HSE06 run on Be₂MgS₃ (Cc) finished: calculated VBM–CBM gap = 4.09 eV
HSE06 run on InSe₃Y (Pnma) finished: calculated VBM–CBM gap = 1.20 eV
r²SCAN run on RuSi₂ (Cmce) finished: calculated VBM–CBM gap = 0.79 eV
HSE06 run on GeHgLi₂O₄ (I-42m) finished: calculated VBM–CBM gap = 2.52 eV
r²SCAN run on calcium metaniobate (CaNb₂O₆) (Pbcn) finished: calculated VBM–CBM gap = 4.23 eV
HSE06 run on Hf₂N₂Se (P-3m1) finished: calculated VBM–CBM gap = 1.45 eV
HSE06 run on NbO₄Zr (C2/m) finished: calculated VBM–CBM gap = 1.11 eV
G0W0 with spin-orbit coupling run on Al2GeS (I-42d) finished: calculated VBM–CBM gap = 2.02 eV
r²SCAN run on CaLaMnO₆Sb (Pc) finished: calculated VBM–CBM gap = 1.82 eV
TASK run on CuK₂Se₄Ta (Fddd) finished: calculated VBM–CBM gap = 2.63 eV
HSE06 run on Sr3Ga2O6 (Pbcn) finished: calculated VBM–CBM gap = 4.11 eV
r²SCAN run on CdMoN₂ (P6₃/mmc) finished: calculated VBM–CBM gap = 0.00 eV
r2SCAN+rVV10 run on Hg₂MgTe₃ (Cc) finished: calculated VBM–CBM gap = 0.67 eV
HSE06 run on magnesium boron nitride (Mg₃BN₃) (P6₃/mmc) finished: calculated VBM–CBM gap = 2.53 eV
r²SCAN run on NaMg9Ag2 (I41/amd) finished: calculated VBM–CBM gap = 0.00 eV
DD-RSH-CAM with spin-orbit coupling run on wurtzite magnesium telluride (P6₃mc) finished: calculated VBM–CBM gap = 3.79 eV [lab value: band gap = 3.49 eV (β, wurtzite, direct)]
r²SCAN run on Ge₂NiTm (Cmcm) (remark: 4f levels left out) finished: calculated VBM–CBM gap = 0.00 eV
HSE06 run on double perovskite lanthanum zinc titanate finished: calculated VBM–CBM gap = 4.69 eV [lab value: band gap = 3.9 eV (powder, diffuse reflectance)]
r2SCANh run on Ge₃Se₂Te (P3m1) finished: calculated VBM–CBM gap = 0.77 eV
HSE06 run on Ge₄SSe₃ (P-1) finished: calculated VBM–CBM gap = 1.45 eV [lab value: GeS0.25Se0.75 (alloy, Pnma): band gap = 1.27 eV (nanostructure, diffuse reflectance)]
r2SCANh run on indium phosphide (InP) finished: calculated VBM–CBM gap = 1.52 eV [lab value: band gap = 1.3 eV (300 K)]
r2SCAN+rVV10 run on GdPdSi₃ (I4mm) finished: calculated VBM–CBM gap = 0.00 eV
HSE06 run on Bi₂CdO₂Se₂ (P4₂/nmc) finished: calculated VBM–CBM gap = 1.82 eV
HSE06 run on CdHgSSe (R3m) finished: calculated VBM–CBM gap = 0.66 eV